Experimentally, unstrained Cu3AsS4 (Pmn21) has a band gap of 1.28 eV (powder, diffuse reflectance absorption edge). At the PBEsol+D3(BJ) level, Cu3AsS4 in Pmn21, #31 (+1.6% (001) biaxial strain, out-of-plane dimension fixed) shows a calculated VBM–CBM gap of 0.00 eV.
Experiment gives unstrained LuBi (Fm-3m) a band gap of 0 eV (metallic, no gap). According to PBEsol+D3(BJ), rock-salt LuBi in Fm-3m (+0.8% uniaxial strain along [111]) has a calculated VBM–CBM gap of 0.00 eV.
According to PET-OMat-S+D3(BJ) (machine-learned potential), α-germanium nitride has an atomic volume of 12.5 Å3/atom.
At the GGA-PBEsol level, InAgSSe in Cc, #9 (fixed AgGaSSe cell) shows a CBM effective mass of 0.10 m_0.
According to r²SCAN, a free-standing 2D crystal of iron(II) bromide has an E_vac − EF of 5.15 eV.
As measured, PtFe (tetraferroplatinum, tetragonal, P4/mmm) has a density of 15.16 g/cm³. At the GGA-PBE level, PtFe in Pm-3m (remark: not the ground state) shows a ρ of 14.60 g/cc, an avg. NN distance rNN of 2.646 angstrom, a cell parameter a of 3.056 angstrom and an average Pt-site bond length (8 nearest neighbors) of 2.646 angstrom.
According to PET-OMat-S (machine-learned potential), MnNi2TiO6 in R3 (remark: without LO-TO splitting) has a highest optical phonon frequency at Γ of 657 1/cm.
According to GGA-PBEsol, NbTaN2 in Imm2, #44 has a speed of sound (shear waves, polycrystal) of 4.700 km/s and a θD^el of 702.3 K.
According to AM05, Zr3Sr2BaO9 in P-3m1, #164 has a ΔEf of -3.45 eV/atom.
According to HSE06@PBE, AlGa3P2As2 in I212121, #24 has a calculated VBM–CBM gap of 1.89 eV.
At the MACE-MPA-0 (machine-learned potential) level, Cu3Br2I in I4/mmm shows a frequency of the lowest Γ-point optical mode (negative values denote imaginary frequencies) of -49.49 1/cm.
At the GGA-PBE level, HfNbCN in P4/mmm shows a ρ of 10.69 g/cc, an avg. NN distance rNN of 2.252 angstrom, a cell parameter a of 3.184 angstrom, a unit-cell edge length c of 4.555 angstrom and an average Hf-site bond length (6 nearest neighbors) of 2.260 angstrom.
At the r²SCAN level, NiCoRuCu in F-43m, #216 shows a density of states within about 0.2 eV of the Fermi energy of 0.512 states/eV per atom, a mean magnitude of the group velocity on the Fermi surface of 3.354 10⁵ m/s, a spin polarization near EF of -37.50 % and a highest spin magnetic moment among all atomic sites of 2.160 μ_B.
According to DFT-LDA, GaVCSi in P3m1 has a magnetic moment of 0.11 Bohr magnetons per atom.
Measurements on FeNi (P4/mmm) find a volume of 11.49 Å³/atom (diffraction). At the GGA-PBEsol level, FeNi in Pm-3m, #221 shows an atomic volume of 11.2 Å3/atom.
According to r²SCAN, Cd2Mn6CN in P4/mmm, #123 has a magnetic moment of 2.09 Bohr magnetons per atom.
At the r²SCAN level, ZnAgZrC2 in I-4m2, #119 (-0.8% (001) biaxial strain) shows an atomic volume of 18.7 Å3/atom.
At the PET-OMAD-S (machine-learned potential) level, SiGe in P63/mmc, #194 shows an E − E(Cc) of 263.7 meV atom⁻¹.
At the SevenNet-l3i5 (machine-learned potential) level, Co3WSi4 in R3, #146 shows a Voigt–Reuss–Hill shear modulus of 64.30 GPa, a polycrystalline Young's modulus (Hill) of 174.4 GPa, an elastic constant C11 of 290.7 GPa, an elastic constant C12 of 165.2 GPa, an elastic constant C13 of 148.7 GPa and an elastic constant C33 of 311.8 GPa.
According to GGA-PBEsol, MnFeGe in P63/mmc (-1% biaxial strain in the (0001) plane) has a density of states within about 0.2 eV of the Fermi energy of 0.807 states/eV per atom, a spin polarization near EF of -5.12 %, a highest spin magnetic moment among all atomic sites of 2.178 μ_B, a strain energy of 3.888 meV atom⁻¹ and a mean in-plane stress (negative in compression) of -5.468 GPa.
According to GGA-PBEsol, SnNiCe in P63/mmc, #194 (under 1.5 GPa pressure) (remark: doubtful: the gap is so narrow that the bands may be crossed or inverted) has a calculated smallest direct gap of 0.109 eV.
At the PET-OMAD-S (machine-learned potential) level, SnPbSi in Cm shows a ΔEf of 0.23 eV/atom.
At the RPBE level, HfVMo2 in P2/m shows a density of states within about 0.2 eV of the Fermi energy of 1.118 states/eV per atom and a mean magnitude of the group velocity on the Fermi surface of 3.881 10⁵ m/s.
At the r²SCAN level, Co5Ni2SiGe3 in P-6m2 (at 12 GPa) shows a density of states within about 0.4 eV of the Fermi energy of 0.611 states/eV per atom, a spin polarization near EF of -25.79 % and a highest spin magnetic moment among all atomic sites of 1.128 μ_B.
At the HSE06@PBE level, Al2AsSb in Cm, #8 (+1.6% (100) biaxial strain) shows a calculated smallest direct gap of 1.159 eV.
At the GGA-PBEsol level, PbSnBa2O6 in Fm-3m, #225 (-1.6% (110) biaxial strain) shows a ρ of 7.973 g/cc, an avg. NN distance rNN of 2.222 angstrom, a shortest O–X distance (X in the first shell) of 2.025 angstrom, a largest O–ligand distance in the first coordination shell of 2.142 angstrom and a strain component in the direction normal to (110) of 1.106 %.
According to GGA-PBE, Y2GaN3 in P3m1, #156 (remark: without LO-TO splitting) has a highest optical phonon frequency at Γ of 644 1/cm.
At the r²SCAN level, MnSr2O4 in I4/mmm, #139 (+1% [110] uniaxial strain) shows a strain averaged over the two transverse directions of -0.216 %.
According to GGA-PBEsol, BaSrNF in R3m has a CBM effective mass of 0.64 m_0.
At the GGA-PBEsol level, Mg6PdSb in Amm2 shows an atomic volume of 20.6 Å3/atom.
According to PET-OMat-S (machine-learned potential), SnSi3Ge4 in P-43m, #215 has an atomic volume of 23.7 Å3/atom.
According to optB88-vdW, MgGe2SnO5 in P3m1, #156 (remark: doubtful: it includes the strain energy of another functional's geometry) has a ΔEf of -1.54 eV/atom.